{"formula": "scheelite-type yttrium orthovanadate", "sg": "I4_1/a", "xc": "HSE06", "theoretical Eg [eV]": 4.34, "observed": "YVO4 (zircon, I41/amd): band gap = 3.8 eV (single crystal, optical absorption and reflectance)"}
{"formula": "Sc-Au-Ag compound Sc2AuAg", "sg": "P4/mmm", "xc": "HSEsol+SOC", "theoretical Eg [eV]": 0.00}
{"formula": "ZrTiN2", "sg": "C2/m", "xc": "PBEsol", "remark": "doubtful: it relaxed to a cell whose proportions differ from the given one's by over 8%", "theoretical Eg [eV]": 0.00}
{"formula": "Hf1 S3 Te1 Zr1", "sg": "P3m1", "case": "+1.5% (0001) biaxial strain, out-of-plane dimension fixed", "xc": "HSE06+D3(BJ)", "theoretical Eg [eV]": 0.00}